First-principles data

Q: What does r2SCAN+rVV10 give for the magnesium cadmium lead oxide MgCdPb2O4 (space group I4mm, tetragonal)?
A: The enthalpy of formation is -1.42 eV atom⁻¹.

Q: What does rSCAN give for the lead hafnium zirconium oxide Pb2HfZrO6 (space group Fm-3m, cubic) (remark: doubtful: it includes the strain energy of another functional's geometry)?
A: The enthalpy of formation is -2.70 eV atom⁻¹.

Task: estimate the vdW-DF2 result for Ti4ZnSiC2 (space group P-6m2, hexagonal).
Answer: enthalpy of formation -0.67 eV atom⁻¹

Task: estimate the DFT (PBE) result for Mn2Rh7Cu19 intermetallic (space group P4/mmm, tetragonal).
Answer: enthalpy of formation 0.01 eV atom⁻¹

Task: estimate the DFT (PBE) result for CaHCl (space group P63/mmc).
Answer: enthalpy of formation -1.48 eV atom⁻¹
In the lab, CaHCl (P4/nmm) shows a formation enthalpy of -504.2 kJ/mol (at 298 K).

Q: What does PET-OMat-S (machine-learned potential) give for Ta2NbCN2 (space group Imm2, orthorhombic)?
A: The enthalpy of formation is -0.88 eV atom⁻¹.

Q: What does rVV10 give for Ga3B5N6P2 (space group P3m1, trigonal)?
A: The enthalpy of formation is 0.15 eV atom⁻¹.

Task: estimate the DFT (PBEsol) result for Ge2N2O (space group Cmc2_1, orthorhombic) (remark: doubtful: it includes the strain energy of another functional's geometry).
Answer: enthalpy of formation -0.60 eV atom⁻¹

Task: estimate the LAK result for MgMn5Ir2 intermetallic (space group Amm2, orthorhombic) (remark: doubtful: it includes the strain energy of another functional's geometry).
Answer: enthalpy of formation -0.04 eV atom⁻¹

Q: What does SevenNet-l3i5 (machine-learned potential) give for the rubidium copper manganese nitride RbCuMnN2 (space group P-4m2, tetragonal)?
A: The enthalpy of formation is -0.02 eV atom⁻¹.

Task: estimate the SevenNet-l3i5+D3(BJ) (machine-learned potential) result for the strontium zirconium tin oxide Sr2ZrSnO6 (space group I4/m, tetragonal).
Answer: enthalpy of formation -2.85 eV atom⁻¹

Task: estimate the DFT-LDA result for AlB3N2As2 (space group R3m, rhombohedral) (remark: doubtful: it includes the strain energy of another functional's geometry).
Answer: enthalpy of formation -0.51 eV atom⁻¹

Task: estimate the DFT (PBE) result for the nickel oxide Ni3O4 (space group Fd-3m, cubic).
Answer: enthalpy of formation -0.81 eV atom⁻¹

Q: What does DFT-LDA give for ordered NbS0.5Se1.5 (space group P3m1, trigonal) (remark: doubtful: it includes the strain energy of another functional's geometry)?
A: The enthalpy of formation is -0.97 eV atom⁻¹.

Q: What does DFT (PBE) give for As2SiWO8 (space group Pm, monoclinic) (remark: doubtful: it includes the strain energy of another functional's geometry)?
A: The enthalpy of formation is -1.67 eV atom⁻¹.

Q: What does DFT (PBE) give for SiNbTa2O8 (space group P-4m2, tetragonal)?
A: The enthalpy of formation is -2.20 eV atom⁻¹.

Q: What does DFT (PBEsol) give for the tantalum titanium carbide Ta5TiC6 (space group C2/m, monoclinic)?
A: The enthalpy of formation is -0.74 eV atom⁻¹.

Q: What does r2SCAN meta-GGA give for the lithium aluminum hafnium oxide LiAlHf2O6 (space group P4/mmm, tetragonal)?
A: The enthalpy of formation is -2.61 eV atom⁻¹.

Q: What does RPBE+D3 give for Al8Se5S3 (space group P3m1) (remark: doubtful: it includes the strain energy of another functional's geometry)?
A: The enthalpy of formation is -0.79 eV atom⁻¹.

Q: What does DFT (PBEsol) give for the tin zirconium lead oxide Sn2ZrPbO6 (space group Fm-3m, cubic)?
A: The enthalpy of formation is -1.58 eV atom⁻¹.

Task: estimate the DFT (PBEsol) result for ordered InP0.25As0.75 (space group Pmm2, orthorhombic).
Answer: enthalpy of formation -0.19 eV atom⁻¹

Task: estimate the SevenNet-l3i5 (machine-learned potential) result for the magnesium gallium oxide Mg4Ga2O7 (space group P6_3/mmc, hexagonal).
Answer: enthalpy of formation -2.31 eV atom⁻¹

Task: estimate the r2SCAN+D3(BJ) result for ordered GaSe0.5S0.5 (space group R3m, rhombohedral).
Answer: enthalpy of formation -0.74 eV atom⁻¹

Task: estimate the PET-OMAD-S (machine-learned potential) result for Mg7Sn intermetallic (space group P-6m2, hexagonal).
Answer: enthalpy of formation -0.06 eV atom⁻¹